Calculated properties

compound & symmetry & case & theory & result & lab value \\
\hline
PtNi3Al4 & Pm & +1% uniaxial strain along [010] & PBE & density of states N(E) averaged over approximately E_F ± 0.2 eV 0.366 states/eV per atom; ΔE vs. the undeformed cell 0.883 meV per atom; uniaxial stress σ (positive in tension) 2.086 GPa & - \\
Co₂WCrO₈ & P2 & - & PBE & average volume per atom 10 A^3/atom & - \\
In₂TeSe & - & two-dimensional (2D) nanosheet & HSE06@PBE & calculated minimum direct energy gap 1.720 eV & - \\
WAsBr & - & two-dimensional (2D) nanosheet, +1% biaxial strain in its plane & PBEsol & calculated band gap E_g 0.0 eV & - \\
Ca₂AgO₆I & Fm3̄m & - & HSE06 & calculated band gap E_g 0.4 eV & - \\
NiPSe₃ & R3 & -0.75% biaxial strain in the (0001) plane & r2SCAN+rVV10 & CBM effective mass 1.25 m0 & - \\
A15 Mo₃Ga & - & - & PET-OMat-S (machine-learned potential) & average volume per atom 15 A^3/atom & volume 15.11 Å³/atom (300 K, diffraction) \\
HfTi4V2N7 & R3m & - & SevenNet-l3i5 (machine-learned potential) & average volume per atom 10 A^3/atom & - \\